First-principles data

Compound  Symmetry  Theory  Volume [Å³ per atom]  observed
defect chalcopyrite HgGa$_2$S$_4$  -  r2SCAN+rVV10  22  volume = 22.21 Å³/atom (diffraction)
Al$_3$BC$_3$  P6$_3$cm, no. 185  r²SCAN  11  -
MnZr$_3$(P$_2$O$_7$)$_4$  P1, no. 1  HSEsol  14  -
InSiS$_3$  P1, no. 1  r2SCAN+rVV10  24  -
CsDyZnO$_3$  Cmcm, no. 63  HSE06  18  -
LaCrAsO  P4/nmm, no. 129  r²SCAN  19  volume = 18.34 Å³/atom (300 K, diffraction)
Mo$_2$Zn$_9$Ga$_3$  P$\bar{3}$m1, no. 164  r²SCAN  16  -
Mg$_{16}$Ti$_7$GeO$_{32}$  C2, no. 5  r2SCANh  11  -
InAl2P3  Cc  r²SCAN  22  -
ErCuAs2  P4/nmm  r²SCAN  18  volume = 18.30 Å³/atom (293 K, diffraction)
Hf5Re4In  P4/mmm  r²SCAN  18  -
Mg$_4$ScAl$_3$Cr$_4$S$_{16}$  P2/m, no. 10  HSE06  19  -
Ce$_2$Y$_2$O$_7$  Fd$\bar{3}$m, no. 227  r²SCAN  15  -
BiCu4Al3(SO4)8  C2/m  r2SCANh  13  -
KSrTa$_2$O$_6$  P4/mmm, no. 123  PBEsol  13  -
La$_2$PbTe  R$\bar{3}$m, no. 166  r2SCAN+rVV10  35  -
ThCo2Sn2  P4/nmm  r²SCAN  20  -
Cd$_3$In$_2$Se$_6$  R3, no. 146  r²SCAN  30  -
Zr$_3$ZnGa$_3$  Cmcm, no. 63  r²SCAN  18  -
BaRhHf$_7$O$_{16}$  R3, no. 146  r2SCAN0  12  -
ZnCN$_2$  I$\bar{4}$2d, no. 122  r2SCAN+rVV10  13  volume = 13.16 Å³/atom (293 K, diffraction)
Na$_4$UMo$_4$O$_{16}$  I4$_1$/a, no. 88  r²SCAN  15  -
TlEr$_3$Te$_2$  C2/m, no. 12  r2SCAN+rVV10  28  -
Na$_2$WO$_4$  Fd$\bar{3}$m, no. 227  r2SCAN+rVV10  13  volume = 13.59 Å³/atom (298 K, diffraction)